Computed values

formula & symmetry & case & theory & remark & result & lab value \\
\hline
half-Heusler MgNiSb & F4̄3m & double counting: fixed, kelvin: 600, wavelength: 555 & r2SCAN+DMFT at 600 K with no U on the anions and a fixed double counting & - & energy gap of the paramagnetic phase in the DMFT optical-response calculation 0.0 eV; DMFT-calculated visible light transmission (VLT) through a 10 nm metal layer 64 % & - \\
Sr₂Au₂Sn & Immm & - & G₀W₀@r2SCAN & - & G0W0 electron lifetime at 2 eV 7.9 fs; hot-electron inelastic mean free path at 2 eV calculated with G0W0 3.9 nm; hot-electron inelastic mean free path at 5 eV calculated with G0W0 0.89 nm; G0W0 hole lifetime at 2 eV 5.2 fs; hot-hole inelastic mean free path λh at 2 eV from one-shot GW 3.5 nm & - \\
Sm₂Ho₃Si₄ & P2₁/c & - & r²SCAN & 4f moments left out; the magnetic order is undecided & net magnetization 0.1 Bohr magnetons per atom & - \\
La₂PbO & P4/nmm & - & HSE & without scattering by electrons; metallic, and in good metals electrons carry most of the heat; the lattice part leaves out scattering by electrons, so may be too high & HSE06 lattice thermal conductivity in the a direction at 300 K from the phonon BTE 7.08 W/m-K; κL along b at 300 K (BTE, HSE06) 7.08 W/m-K; BTE-predicted c-direction phonon thermal conductivity κph at 300 K in HSE06 2.75 W/m-K; Tr(κL)/3 of the isotope-pure crystal at 300 K from the phonon Boltzmann equation with HSE06 5.65 W/m-K; highest principal lattice thermal conductivity at 300 K from the Peierls–Boltzmann equation with the HSE06 hybrid functional 7.08 W/m-K & - \\
Sc₂Mg₂Ag & I4/mmm & - & isotropic Eliashberg theory in r2SCAN & - & superconducting critical temperature Tc (isotropic Migdal–Eliashberg, r2SCAN) 0.1 K & - \\
NaAsS₂ & P2₁/c & (1 2 0) surface plane & r2SCAN+rVV10 & - & surface formation energy 0.3 J/m2 & - \\
ZnIn2Te4 & I-4 & - & DD-RSH-CAM with spin-orbit coupling & - & computed electronic band gap 1.6 eV & band gap 1.4 eV (indirect, photoconductivity) \\
BaSn₃O₄ & P6̄2c & - & r²SCAN & - & volume 20 Å³ per atom & - \\
CsBi5S8 & C2/m & - & r2SCAN+rVV10 & - & enthalpy of formation -0.6 eV per atom & - \\
DySiO & R3̄m & - & r2SCAN+rVV10 & - & enthalpy of formation -2.4 eV per atom & - \\
ZrMoN & P4/nmm & - & r²SCAN & - & electrical resistivity of a square nanowire 8 nm wide at 300 K (r2SCAN, with any SOC correction) 36.4 μΩ-cm; electron transport relaxation time τtr at 300 K (Drude model, r2SCAN, incl. any SOC correction) 10.1 fs; electrical resistivity due to phonon scattering at 77 K in the Ziman approximation, using r2SCAN with any correction for spin-orbit interaction 1.71 μΩ-cm; bare plasma frequency from the r2SCAN functional, after any correction for spin-orbit effects 5.01 eV; phonon-limited TCR at 300 K (r2SCAN, including any SOC correction) 0.423 % per K; ρ_max/ρ_min over directions (r2SCAN, SOC-corrected where applicable) 1.15 & - \\
Heusler Co₂TiAl & - & u: 0.1, j: 0.0, double counting: fixed, kelvin: 600, wavelength: 365 & r2SCAN+DMFT at 600 K with U = 0.1 eV, J = 0 eV and a fixed double counting & - & energy gap of the paramagnetic phase in the DMFT optical-response calculation 0.0 eV & - \\
Ti₄N₃ & R3̄m & - & phonons alone in r2SCAN, at 300 K & - & electron mean free path λ at 300 K (r2SCAN, with any SOC correction) 3.7 nm; electron-phonon resistivity ρe-ph at T = 300 K 39.63 μΩ-cm & - \\
spinel CoRh₂O₄ & - & - & r²SCAN & - & maximum local magnetic moment 2.38 μ_B; μ0M 0.00 T; lowest energy among non-FM spin configurations, referenced to FM -10 meV per magnetic atom & ordered moment 3.11 μB (for Co, at 4 K, by neutron diffraction, on a powder) \\
Zn₄Te₃Se & P4̄3m & - & a calculation of effective masses (r2SCAN on HSE06's structure, without spin-orbit coupling) & - & vertical energy spacing from the valence band edge to the next band below 0.00 eV & - \\
LaTaN₃ & C2/m & - & r²SCAN & - & enthalpy of formation -1.3 eV per atom & - \\
Sr₂CuTeO₆ & I4/m & temperature: 300 & HSE & without scattering by spins & highest principal lattice thermal conductivity at 300 K from the Peierls–Boltzmann equation with the HSE06 hybrid functional 2.24 W/m-K; Tr(κL)/3 of the isotope-pure crystal at 300 K from the phonon Boltzmann equation with HSE06 2.08 W/m-K; HSE06 lattice thermal conductivity in the a direction at 300 K from the phonon BTE 2.24 W/m-K; κL along b at 300 K (BTE, HSE06) 2.24 W/m-K; BTE-predicted c-direction phonon thermal conductivity κph at 300 K in HSE06 1.76 W/m-K & - \\
Sc₂O & P3̄m1 & - & r²SCAN & - & enthalpy of formation -2.1 eV per atom & - \\
CsPt₂S₃ & R3̄m & - & an optimally tuned hybrid with spin-orbit coupling & - & computed electronic band gap 2.3 eV & - \\
Ag₂ZnSiSe₂S₂ & C2 & - & r²SCAN & - & crystallographic density Dx 4.94 g/cm^3; formation energy with respect to competing phases 52 meV atom⁻¹; cohesive energy (E_coh) 3.36 eV per atom & - \\
MgCr₂Nb₂S₈ & Imm2 & - & HSE & - & computed electronic band gap 1.0 eV & - \\
BaTa₂O₆ & Pbam & - & r2SCANh & - & volume 14 Å³ per atom & - \\
RbSr₂BiO₅ & Immm & (0 0 1) surface plane & r2SCAN+rVV10 & - & surface formation energy 1.0 J/m2 & - \\
TbCrO₄ & I4₁/a & - & r2SCAN+U with the gap of HSE06, with independent particles & - & 193 nm k value of the film 0.85; n (film, λ = 193 nm) 2.49 & - \\